Computed values

When Y₅Si₂B₈ (P4/mbm, No. 127) is calculated with r2SCAN, at 300 K with vibrations, the equilibrium volume at 300 K (r2SCAN + phonons) is 14.34 Å^3/atom. We ran r2SCAN, at 300 K with vibrations on zircon-type YAsO₄ (I4₁/amd, No. 141) and found that its equilibrium volume at 300 K (r2SCAN + phonons) is 13.20 Å^3/atom. Measurements on it find a volume of 12.40 Å³/atom (diffraction). When TlRaO₃ (Pm3̄m, No. 221) is calculated with r2SCAN, at 300 K with vibrations, the equilibrium volume at 300 K (r2SCAN + phonons) is 16.63 Å^3/atom. When KErO₂ (R3̄m, No. 166) is calculated with r2SCAN, at 300 K with vibrations, the equilibrium volume at 300 K (r2SCAN + phonons) is 15.76 Å^3/atom. In the lab, KErO2 (R-3m) shows a volume of 15.78 Å³/atom (diffraction). We ran r2SCAN, at 300 K with vibrations on Mg₃Ta₆O₁₁ (P3̄m1, No. 164) and found that its equilibrium volume at 300 K (r2SCAN + phonons) is 11.91 Å^3/atom. We ran r2SCAN, at 300 K with vibrations on NbO₂ (P2₁/c, No. 14) and found that its equilibrium volume at 300 K (r2SCAN + phonons) is 11.80 Å^3/atom. In the lab, NbO2 (I41/a) shows a volume of 11.72 Å³/atom (diffraction). When zinc blende AlP is calculated with r2SCAN, at 300 K with vibrations, the equilibrium volume at 300 K (r2SCAN + phonons) is 20.69 Å^3/atom. We ran r2SCAN, at 300 K with vibrations on Na6MgCl8 (Fm-3m) and found that its equilibrium volume at 300 K (r2SCAN + phonons) is 23.93 Å^3/atom. When CoSc(BO3)2 (R-3) is calculated with r2SCAN, at 300 K with vibrations, the equilibrium volume at 300 K (r2SCAN + phonons) is 8.98 Å^3/atom. When Cu₃As (I4̄3d, No. 220) is calculated with r2SCAN, at 300 K with vibrations, the equilibrium volume at 300 K (r2SCAN + phonons) is 13.95 Å^3/atom. Experiment gives it a volume of 13.91 Å³/atom (diffraction). We ran r2SCAN, at 300 K with vibrations on TmCoC2 (Amm2) and found that its equilibrium volume at 300 K (r2SCAN + phonons) is 11.53 Å^3/atom. We ran r2SCAN, at 300 K with vibrations on Y₃RuO₆ (R3̄, No. 148) and found that its equilibrium volume at 300 K (r2SCAN + phonons) is 13.17 Å^3/atom. When Ta₄Ru₂C (Fd3̄m, No. 227) is calculated with r2SCAN, at 300 K with vibrations, the equilibrium volume at 300 K (r2SCAN + phonons) is 15.10 Å^3/atom. When beta-HfMo₂O₈ (C2/c, No. 15) is calculated with r2SCAN, at 300 K with vibrations, the equilibrium volume at 300 K (r2SCAN + phonons) is 13.03 Å^3/atom. We ran r2SCAN, at 300 K with vibrations on Mn2TiO6 (P42/mnm) and found that its equilibrium volume at 300 K (r2SCAN + phonons) is 9.68 Å^3/atom. When B₁₂O₁₅N₂ (R32, No. 155) is calculated with r2SCAN, at 300 K with vibrations, the equilibrium volume at 300 K (r2SCAN + phonons) is 13.52 Å^3/atom.